Computed values

Formula, Space group, System, Functional, Remark, Result, expt.
VAsBr, -, "free-standing 2D crystal, +2% biaxial strain in its plane", PBE, doubtful: the smearing may have much effect on the result, highest spin magnetic moment among all atomic sites 0.538 μ_B, -
ordered Ta0.5Nb0.5C, P-6m2, +1.6% biaxial strain in the (0001) plane, r²SCAN, without LO-TO splitting, highest-frequency Γ mode without LO–TO splitting 689 1/cm, -
In3GaP2As2, P-4m2, +4.5% shear strain between [100] and [001], rev-vdW-DF2, -, ΔE vs. the undeformed cell 6.242 meV per atom; stress in shear 1.743 GPa, -
RbW2O6, Fd-3m, -, PW91, -, electronic DOS in a window of about ±0.4 eV centered on the Fermi energy 0.504 states/eV per atom, -
WVSeTe3, P3m1, -, r2SCAN+rVV10, -, highest spin magnetic moment among all atomic sites 1.149 μ_B, -
CrFeO3, R3c, +2% biaxial strain in the (0001) plane, SevenNet-0 (machine-learned potential), -, average volume per atom 10.6 Å3/atom, -
PaOBr3, C2/m, -, LDA, doubtful, m_h* (harmonic average over directions) 2.107 mₑ, -
NbMo, Cmmm, -, PET-OMat-S (machine-learned potential), without LO-TO splitting, highest-frequency Γ mode without LO–TO splitting 233 1/cm, -
TaNbN2, Imm2, -, PBEsol, -, S-wave velocity of the polycrystalline material 4.698 km/s; Debye temperature Θ_D from the average sound velocity 702.0 K, -
KLuHf2O6, Amm2, at 15 GPa, PBEsol, -, theoretical E_g (direct) 4.455 eV, -
SnO, -, free-standing 2D crystal, PBE, -, conduction band minimum below the vacuum level 2.81 eV, -
SnCdSeTe, Pmn21, -, r²SCAN, -, theoretical E_g (direct) 0.866 eV, -
HfSeO, -, free-standing 2D crystal, PBEsol, doubtful, VBM depth below vacuum 3.60 eV, -
Na2Zn2O3, P21/c, -1.2% biaxial strain in the (100) plane, PBEsol, -, average volume per atom 12.6 Å3/atom, unstrained Na2Zn2O3 (P21/c): volume 12.91 Å³/atom (diffraction)
CaTiMoO6, P312, -, AM05, doubtful: it includes the strain energy of another functional's geometry, enthalpy of formation -2.62 eV/atom, -
Cs2NaCoF6, R-3m, +0.5% biaxial strain in the (0001) plane, PBEsol, -, a-axis length 6.246 Å; c-axis length 30.03 Å; theoretical density 4.533 g/cm³; ⟨d_NN⟩ 2.200 Å; shortest F–neighbor distance in the first coordination shell 1.929 Å; distance from fluorine to the furthest atom in its first coordination sphere 1.936 Å, "unstrained Cs2NaCoF6 (12L elpasolite, Cs2NaCrF6 type, R-3m): a = 6.24, c = 30.3 Å"
ScAlO3, R3c, at 7.5 GPa, PBEsol, -, theoretical E_g (direct) 4.927 eV, -
AuAlCl4, R-3m, -, PBE+D3(BJ), -, theoretical density 4.787 g/cm³; ⟨d_NN⟩ 2.575 Å; a-axis length 3.704 Å; c-axis length 32.04 Å; average of the 3 shortest interatomic distances from the Cl site 2.575 Å, -
ordered Sc0.75In0.25N, P21/m, -, r²SCAN, -, average of the 6 shortest interatomic distances from the In site 2.320 Å, -
Ba2OI2, Cmmm, -, r²SCAN, -, m_e* 0.61 mₑ, -
InBN2, Cm, -, PET-OMAD-S (machine-learned potential), doubtful: it includes the strain energy of another functional's geometry, enthalpy of formation -0.14 eV/atom, -
w-BN, -, -1.2% biaxial strain in the (0001) plane, PBE+D4, without LO-TO splitting, highest-frequency Γ mode without LO–TO splitting 1137 1/cm, "unstrained BN (hexagonal, AA' stacking, P63/mmc): highest zone-centre phonon 1367 cm⁻¹ (infrared spectroscopy)"
Sr2MgMoO6, I4/m, "+2.4% uniaxial strain along [100], other dimensions held", PET-OMat-S (machine-learned potential), without LO-TO splitting, highest-frequency Γ mode without LO–TO splitting 758 1/cm, -
MnB2, P6/mmm, +6.75% shear strain between [11-20] and [0001], SCAN, not the ground state, net spin moment 0.71 Bohr magnetons per atom, "unstrained MnB2 (AlB2 type, P6/mmm): saturation moment per atom 0.0833 μB (bulk magnetic measurements)"